| compound | space group | case | method | remark | top zone-centre optical mode [cm⁻¹] | experiment |
|---|---|---|---|---|---|---|
| Al6P5As | P-4m2 | - | GFN1-xTB (tight binding) | without LO-TO splitting | 426 | - |
| SnSiGe₂ | I4̄2d | (001) in-plane biaxial strain of -2% | DFT-PBEsol | without LO-TO splitting | 404 | - |
| NbTaAlYO₈ | P2 | - | MACE-MPA-0 (machine-learned potential) | without LO-TO splitting | 783 | - |
| Al₂O₃ | R3m | uniaxial strain ε = +1.2% along [0001] | PET-MAD-S 1.6+D3(BJ) (machine-learned potential) | without LO-TO splitting | 883 | unstrained Al2O3 (corundum, R-3c): highest zone-centre phonon 751 cm⁻¹ (ceramic, Raman backscattering) |
| CuCoCr₆ | P6̄m2 | - | MACE-MPA-0 (machine-learned potential) | without LO-TO splitting | 223 | - |
| NiIrSi₂ | Pmn2₁ | - | SevenNet-0 (machine-learned potential) | doubtful: it relaxed to a cell whose proportions differ from the given one's by over 8%; without LO-TO splitting | 372 | - |
| SnGeS2Se2 | Pm | +2.4% uniaxial strain along [001] | DFT (LDA) | without LO-TO splitting | 326 | - |
| TaScSr₂O₆ | C2/c | (001) in-plane biaxial strain of +1.5% | DFT-PBEsol | without LO-TO splitting | 810 | - |
| diamond-cubic Ge | Fd3̄m | - | DFT (LDA) | without LO-TO splitting | 294 | highest zone-centre phonon 300.7 cm⁻¹ (diamond, single crystal, 298 K, Raman scattering) |
| NiPdSi | F4̄3m | - | DFT-PBE | without LO-TO splitting | 278 | - |
| cubic LiI | - | (001) in-plane biaxial strain of -3% | DFT (LDA) | without LO-TO splitting | 232 | LiI (Fm-3m): highest zone-centre phonon 144 cm⁻¹ (film, far-infrared transmission) |
| SnZrSrPbO₆ | P4/mmm | - | MACE-MPA-0 (machine-learned potential) | without LO-TO splitting | 734 | - |
| TaLi₂PO₆ | P4/m | under 8 GPa | DFT-PBE | without LO-TO splitting | 967 | - |
| Si₃C₂Ge | I4̄m2 | - | DFT (LDA) | without LO-TO splitting | 697 | - |
| Mg₂GeSiN₄ | Pc | - | MACE-MPA-0 (machine-learned potential) | without LO-TO splitting | 839 | - |
| WSi₃O₈ | Pmm2 | - | MACE-MPA-0 (machine-learned potential) | without LO-TO splitting | 915 | - |